Computed values

DFT-PBEsol predicts that K3Ca2Cl7 [I4/mmm] has a V/N of 30.5 Å³ per atom. Stillinger-Weber (force field) predicts that Cd5ZnS2Se4 [P3m1] has a V/N of 25.8 Å³ per atom. DFT (r2SCAN) gives MoRuN2 [P3m1] (at 20 GPa) a V/N of 9.6 Å³ per atom. MACE-MPA-0 (machine-learned potential) predicts that PdTe2 (palladium ditelluride) [Pa-3] (at 3 GPa) has a V/N of 24.0 Å³ per atom. In the lab, PdTe2 (P-3m1) at ambient pressure shows a volume of 23.90 Å³/atom (113 K, diffraction). MACE-MPA-0+D3(BJ) (machine-learned potential) gives TaIrTe4 [Pmn21] (+1% biaxial strain in the (001) plane) a V/N of 26.0 Å³ per atom. DFT-PBEsol gives S (sulfur) [Pm-3m] a V/N of 16.4 Å³ per atom. As measured, S (Fddd) has a volume of 25.76 Å³/atom (298 K, diffraction). BLYP gives rutile hafnia [P42/mnm] a V/N of 13.1 Å³ per atom. Experiment gives HfO2 (P21/c) a volume of 11.53 Å³/atom (diffraction). DFT (LDA) predicts that SiSSe [P3m1] has a V/N of 19.2 Å³ per atom. DFT (r2SCAN) gives GeSnO4 [F-43m] a V/N of 24.7 Å³ per atom. DFT-PBEsol gives La3Al [Pm-3m] a V/N of 29.3 Å³ per atom. MACE-MPA-0 (machine-learned potential) gives CeS (cerium monosulfide) [Fm-3m] a V/N of 23.1 Å³ per atom. When CeS (Fm-3m) is measured, the volume is 24.11 Å³/atom (diffraction). DFT-PBEsol predicts that NaCl-type tin monoselenide has a V/N of 26.2 Å³ per atom. Experimentally, it has a volume of 27.27 Å³/atom (diffraction). DFT (LDA) predicts that SiO2 [P6222] has a V/N of 13.4 Å³ per atom. In experiments on SiO2 (P6222), the volume is 13.23 Å³/atom (diffraction). PBE+D3(BJ) predicts that VReS2Te2 [P-6m2] (+3% biaxial strain in the (0001) plane) has a V/N of 19.6 Å³ per atom. vdW-DF2 predicts that CuSbS2 (copper antimony disulfide) [R3m] (at 8 GPa) (remark: doubtful: it relaxed to a cell whose proportions differ from the given one's by over 8%) has a V/N of 22.7 Å³ per atom. In experiments on CuSbS2 (Pnma) at ambient pressure, the volume is 20.69 Å³/atom (diffraction). PET-MAD-S 1.6 (machine-learned potential) gives ScAg2Al [Fm-3m] a V/N of 17.7 Å³ per atom. Experimentally, it has a volume of 17.68 Å³/atom (diffraction). PBE+D3(BJ) predicts that MoReS4 [P-6m2] has a V/N of 17.0 Å³ per atom. MACE-MPA-0 (machine-learned potential) predicts that Ga3AlP4 [Cm] (+3% biaxial strain in the (001) plane) has a V/N of 21.7 Å³ per atom. MACE-MPA-0+D3(BJ) (machine-learned potential) gives Al2TaNbO8 [Cm] (-0.75% biaxial strain in the (001) plane) a V/N of 11.9 Å³ per atom. DFT-PBE predicts that W [Im-3m] has a V/N of 16.0 Å³ per atom. When W (Im-3m) is measured, the volume is 15.85 Å³/atom (298 K, diffraction). PET-OMAD-S+D3(BJ) (machine-learned potential) predicts that BiSbSe2Te [R3m] (-2% uniaxial strain along [1-100]) has a V/N of 27.0 Å³ per atom. PET-OMat-S (machine-learned potential) predicts that perovskite gadolinium scandate (-0.8% uniaxial strain along [010]) has a V/N of 12.7 Å³ per atom. As measured, unstrained GdScO3 (Pnma) has a volume of 12.47 Å³/atom (diffraction). DFT (r2SCAN) gives Ni4AuCuSn2 [Amm2] a V/N of 13.9 Å³ per atom. DFT-PBE predicts that Mn3AlC [Pm-3m] (at 5 GPa) has a V/N of 10.8 Å³ per atom.